Calculated properties

Calculations on rutile tungsten(IV) oxide with r²SCAN+D3(BJ) yield an atomic volume of 10.9 Å³ per atom. Experimentally, WO2 (P21/c) has a volume of 11.09 Å³/atom (diffraction).
Calculations on BaCaGa in I4mm with rMS-RPBEl yield an atomic volume of 37.3 Å³ per atom.
Calculations on MgMnNi4Au2N2 in I4/mmm with HISS (remark: not the ground state; doubtful) yield an atomic volume of 12.1 Å³ per atom.
Calculations on CuGaSeS in Cc with PBEsol+U yield an atomic volume of 19.8 Å³ per atom.
With PET-OMat-S (machine-learned potential), we obtain for NbWB2 in Pmc2_1 an atomic volume of 11.0 Å³ per atom.
Calculations on Sc6AlN7 in Immm (biaxially strained by -0.8% in the (001) plane) with HSE06 yield an atomic volume of 10.8 Å³ per atom.
Calculations on La3ZnCdSn2 in Imm2 with AM05 yield an atomic volume of 28.6 Å³ per atom.
With r²SCAN, we obtain for MgGaBi in F-43m an atomic volume of 26.6 Å³ per atom.
Calculations on Ca2CoO3 in P-3m1 with r²SCAN yield an atomic volume of 12.0 Å³ per atom. Experiment gives Ca2CoO3 (Cm) a volume of 19.71 Å³/atom (diffraction).
With LDA, we obtain for KTlH2F4 in I422 an atomic volume of 13.2 Å³ per atom.
Calculations on TiTa4Mo in C2/m (-1.5% uniaxial strain along [100]) with EAM (force field) yield an atomic volume of 17.5 Å³ per atom.
Calculations on Ir2SnGeSe8 in P-1 with HSE06+D3(BJ) yield an atomic volume of 21.0 Å³ per atom.
Calculations on dilithium peroxide in C2/m with MACE-MPA-0 (machine-learned potential) yield an atomic volume of 9.5 Å³ per atom. In experiments on LiO (P63/mmc), the volume is 8.37 Å³/atom (diffraction).
With r²SCANh, we obtain for Mg2HgN2 in C2/m an atomic volume of 14.8 Å³ per atom.
With PET-OMAD-S (machine-learned potential), we obtain for tin monoarsenide in P6_3/mmc an atomic volume of 28.5 Å³ per atom.
Calculations on In3GaAl2As6 in P3m1 with PBEsol yield an atomic volume of 25.4 Å³ per atom.